Computed values

## cubic LiZrPtIn (F-43m), +1% biaxial strain in the (001) plane
MACE-MPA-0 (machine-learned potential) results
V/N: 17.6 Å3/atom

## orthorhombic AlCrO2Cl2 (Pmm2)
rVV10 results
K0: 51 GPa

## SrTiF6 (R-3m), -0.75% biaxial strain in the (0001) plane
DFT (r2SCAN) results
lattice strain Δd/d0 of the (0001) planes: 0.406 %

## cubic Hf3N4
DFT (r2SCAN) results
cell length a: 6.708 Å
volumetric mass density: 13.02 g/cm³
average nearest-neighbor distance ⟨dNN⟩: 2.194 Å
smallest first-neighbour distance of hafnium: 2.194 Å
largest Hf–ligand distance in the first coordination shell: 2.462 Å
measured: a = 6.702 Å (powder), density = 13.06 g/cm³ (cubic (c-Hf3N4))